First-principles data

- SrCuF4 (No. 140): DFT-HSE06 HSE06 maximum zone-center phonon frequency without the non-analytical term correction 493 cm-1, integrated molar absorption coefficient of the strongest IR line at the HSE06 level 307 km/mol per formula unit, HSE06 total integrated infrared absorption intensity per unit volume 13.96 km/mol per Å³, strongest IR line intensity normalized to the sum of all IR intensities, calculated with HSE06 26 %, HSE06 frequency of the most intense IR mode 455 cm-1
- SbSiTe3 (R-3): HSE06+D3 (remark: relaxed again to a volume 8% smaller than its try's) HSE06 maximum zone-center phonon frequency without the non-analytical term correction 522 cm-1, strongest IR line intensity normalized to the sum of all IR intensities, calculated with HSE06 48 %, integrated molar absorption coefficient of the strongest IR line at the HSE06 level 1070 km/mol per formula unit, HSE06 total integrated infrared absorption intensity per unit volume 15.01 km/mol per Å³, HSE06 frequency of the most intense IR mode 90 cm-1
- Ca3UO6 (tricalcium uranate) (No. 148): DFT-HSE06 HSE06 maximum zone-center phonon frequency without the non-analytical term correction 754 cm-1, integrated molar absorption coefficient of the strongest IR line at the HSE06 level 2732 km/mol per formula unit, HSE06 total integrated infrared absorption intensity per unit volume 50.85 km/mol per Å³, strongest IR line intensity normalized to the sum of all IR intensities, calculated with HSE06 35 %, HSE06 frequency of the most intense IR mode 513 cm-1
- Na6CaBr8 (No. 225): DFT-HSE06 HSE06 maximum zone-center phonon frequency without the non-analytical term correction 221 cm-1, integrated molar absorption coefficient of the strongest IR line at the HSE06 level 1139 km/mol per formula unit, HSE06 total integrated infrared absorption intensity per unit volume 3.85 km/mol per Å³, strongest IR line intensity normalized to the sum of all IR intensities, calculated with HSE06 68 %, HSE06 frequency of the most intense IR mode 123 cm-1
- ilmenite-type manganese metastannate: DFT-HSE06 HSE06 maximum zone-center phonon frequency without the non-analytical term correction 631 cm-1, integrated molar absorption coefficient of the strongest IR line at the HSE06 level 1001 km/mol per formula unit, HSE06 total integrated infrared absorption intensity per unit volume 55.89 km/mol per Å³, strongest IR line intensity normalized to the sum of all IR intensities, calculated with HSE06 30 %
- Li2ZrCl6 (lithium hexachlorozirconate) (No. 162): DFT-HSE06 HSE06 maximum zone-center phonon frequency without the non-analytical term correction 323 cm-1, integrated molar absorption coefficient of the strongest IR line at the HSE06 level 1482 km/mol per formula unit, HSE06 total integrated infrared absorption intensity per unit volume 18.21 km/mol per Å³, strongest IR line intensity normalized to the sum of all IR intensities, calculated with HSE06 41 %, HSE06 frequency of the most intense IR mode 164 cm-1
- CaUO4 (calcium monouranate) (No. 166): DFT-HSE06 HSE06 maximum zone-center phonon frequency without the non-analytical term correction 727 cm-1, Raman scattering efficiency of the strongest peak above 50 cm⁻¹ (HSE06) 853.4 10⁻⁹ per cm and steradian, HSE06-calculated total Raman efficiency S_tot for shifts above 50 cm⁻¹ without LO lines 1664.2 10⁻⁹ per cm and steradian, integrated intensity of the strongest Raman mode normalized to the total spectral area, calculated with HSE06 51 %, dominant Raman peak frequency from the HSE06 hybrid functional 530 cm-1 [experiment: highest zone-centre phonon = 696 cm⁻¹ (Raman spectroscopy)]
- PbMnO(BO3) (No. 62): DFT-HSE06 HSE06 maximum zone-center phonon frequency without the non-analytical term correction 1381 cm-1, integrated molar absorption coefficient of the strongest IR line at the HSE06 level 1789 km/mol per formula unit, HSE06 total integrated infrared absorption intensity per unit volume 73.25 km/mol per Å³, strongest IR line intensity normalized to the sum of all IR intensities, calculated with HSE06 27 %, HSE06 frequency of the most intense IR mode 1181 cm-1
- Hf3ZrO8 (No. 121): DFT-HSE06 HSE06 maximum zone-center phonon frequency without the non-analytical term correction 721 cm-1, integrated molar absorption coefficient of the strongest IR line at the HSE06 level 5747 km/mol per formula unit, HSE06 total integrated infrared absorption intensity per unit volume 96.51 km/mol per Å³, strongest IR line intensity normalized to the sum of all IR intensities, calculated with HSE06 45 %, HSE06 frequency of the most intense IR mode 456 cm-1
- CuZn2AlTe4 (I-42m): DFT-HSE06 HSE06 maximum zone-center phonon frequency without the non-analytical term correction 309 cm-1, dS/dΩ of the strongest Raman line within 150–450 cm⁻¹ (HSE06) 167.5 10⁻⁹ per cm and steradian, total Raman scattering efficiency in the 150–450 cm⁻¹ range (HSE06, LO modes excluded) 229.6 10⁻⁹ per cm and steradian, area of the most intense Raman band in the 150–450 cm⁻¹ range as a percentage of the full-spectrum area (HSE06) 11 %, HSE06 frequency of the most intense Raman mode in the 150–450 cm⁻¹ range 154 cm-1
- TeF4 (tellurium(IV) fluoride) (No. 19): HSE06+D3 HSE06 maximum zone-center phonon frequency without the non-analytical term correction 693 cm-1, strongest IR line intensity normalized to the sum of all IR intensities, calculated with HSE06 13 %, integrated molar absorption coefficient of the strongest IR line at the HSE06 level 241 km/mol per formula unit, HSE06 total integrated infrared absorption intensity per unit volume 24.15 km/mol per Å³, HSE06 frequency of the most intense IR mode 159 cm-1
- In2AsP (I-42d): HSE06+D3 HSE06 maximum zone-center phonon frequency without the non-analytical term correction 342 cm-1, strongest IR line intensity normalized to the sum of all IR intensities, calculated with HSE06 33 %, integrated molar absorption coefficient of the strongest IR line at the HSE06 level 405 km/mol per formula unit, HSE06 total integrated infrared absorption intensity per unit volume 11.97 km/mol per Å³, HSE06 frequency of the most intense IR mode 315 cm-1
- BaSn3S4 (No. 6): DFT-HSE06 HSE06 maximum zone-center phonon frequency without the non-analytical term correction 315 cm-1, integrated molar absorption coefficient of the strongest IR line at the HSE06 level 1444 km/mol per formula unit, HSE06 total integrated infrared absorption intensity per unit volume 20.82 km/mol per Å³, strongest IR line intensity normalized to the sum of all IR intensities, calculated with HSE06 32 %, HSE06 frequency of the most intense IR mode 169 cm-1
- ilmenite-type calcium metaplumbate (No. 148): DFT-HSE06 HSE06 maximum zone-center phonon frequency without the non-analytical term correction 572 cm-1, Raman scattering efficiency of the strongest peak above 50 cm⁻¹ (HSE06) 544.3 10⁻⁹ per cm and steradian, HSE06-calculated total Raman efficiency S_tot for shifts above 50 cm⁻¹ without LO lines 938.9 10⁻⁹ per cm and steradian, integrated intensity of the strongest Raman mode normalized to the total spectral area, calculated with HSE06 58 %, dominant Raman peak frequency from the HSE06 hybrid functional 572 cm-1
- CsTlHg2S4 (No. 23): DFT-HSE06 HSE06 maximum zone-center phonon frequency without the non-analytical term correction 361 cm-1, dS/dΩ of the strongest Raman line within 150–450 cm⁻¹ (HSE06) 1752.9 10⁻⁹ per cm and steradian, total Raman scattering efficiency in the 150–450 cm⁻¹ range (HSE06, LO modes excluded) 2678.2 10⁻⁹ per cm and steradian, area of the most intense Raman band in the 150–450 cm⁻¹ range as a percentage of the full-spectrum area (HSE06) 44 %, HSE06 frequency of the most intense Raman mode in the 150–450 cm⁻¹ range 266 cm-1
- CaPo (Fm-3m): DFT-HSE06 HSE06 maximum zone-center phonon frequency without the non-analytical term correction 142 cm-1, integrated molar absorption coefficient of the strongest IR line at the HSE06 level 492 km/mol per formula unit, HSE06 total integrated infrared absorption intensity per unit volume 7.04 km/mol per Å³, strongest IR line intensity normalized to the sum of all IR intensities, calculated with HSE06 100 %, HSE06 frequency of the most intense IR mode 142 cm-1